DFT results

DFT-PBEsol predicts that Cd2 Hg2 S1 Te3 (R3m) has an atomic volume of 32.0 Å³/atom.

PET-MAD-S 1.6+D3(BJ) (machine-learned potential) gives At1 H2 Na3 (I4/mmm) (-2% equibiaxial strain in (001)) an atomic volume of 19.6 Å³/atom.

DFT-r2SCAN predicts that Sc2InN3 (Immm) (at 15 GPa) has an atomic volume of 11.1 Å³/atom.

HSE03 predicts that Cd4 Hg2 S1 Se4 Te1 (Cm) has an atomic volume of 29.6 Å³/atom.

r²SCAN+SOC predicts that Al1 Ga1 In2 Te4 (I$\bar{4}$2m) has an atomic volume of 31.2 Å³/atom.

DFT-r2SCAN gives LaMnFePb2 (I-4m2) (remark: not the ground state) an atomic volume of 24.7 Å³/atom.

r²SCAN+D4+SOC gives Au4Li (I4/mmm) an atomic volume of 16.2 Å³/atom.

optPBE-vdW predicts that ordered SrS$_{0.25}$Se$_{0.75}$ (R$\bar{3}$m) has an atomic volume of 30.5 Å³/atom.

r²SCAN+rVV10 gives Ga3 Pd1 Sr1 (I4mm) an atomic volume of 20.1 Å³/atom.

DFT-HSE06 predicts that Pt1 Sc1 Y1 (P4/nmm) has an atomic volume of 23.4 Å³/atom.

PET-OMat-S (machine-learned potential) predicts that As3 Ga4 In2 P3 (P3m1) has an atomic volume of 24.2 Å³/atom.

r²SCAN0 predicts that Cd5 S1 Se5 Zn1 (R3) has an atomic volume of 26.9 Å³/atom.

DFT-PBEsol predicts that Co1 Cu8 (I4/mmm) has an atomic volume of 11.2 Å³/atom.

HSE12s gives BaCa2Zn2 (Cmmm) an atomic volume of 35.3 Å³/atom.

OFR2 gives Mo2 Ta5 (I4/mmm) an atomic volume of 17.0 Å³/atom.

DFT-PBEsol gives As10 P2 Ru3 (P$\bar{1}$) an atomic volume of 18.2 Å³/atom.

MACE-MPA-0 (machine-learned potential) gives As1 Ga2 In1 Sb2 (P3m1) (-3% equibiaxial strain in (10$\bar{1}$0)) an atomic volume of 28.9 Å³/atom.

PET-OMAD-S (machine-learned potential) predicts that SrZnO2 (R-3m) (at 12 GPa) has an atomic volume of 15.8 Å³/atom. In experiments on SrZnO2 (Pnma) at ambient pressure, the volume is 13.90 Å³/atom (diffraction).

PET-MAD-S 1.6 (machine-learned potential) predicts that Ag1 Al2 Au1 O4 (P$\bar{6}$m2) has an atomic volume of 11.1 Å³/atom.

SOGGA predicts that Ag2 Ge1 Mo1 N4 (I$\bar{4}$) has an atomic volume of 13.2 Å³/atom.

DFT-PBEsol predicts that Cu1 Mg1 Pt1 Ti1 (F$\bar{4}$3m) has an atomic volume of 14.8 Å³/atom.

DFT-PBEsol predicts that Al1 Ge3 Ni4 (Im$\bar{3}$m) has an atomic volume of 12.2 Å³/atom.

MS0 predicts that Ca2 Sr1 Te3 (Immm) has an atomic volume of 34.8 Å³/atom.

AM05 gives B3 Nb2 (Imm2) an atomic volume of 10.5 Å³/atom.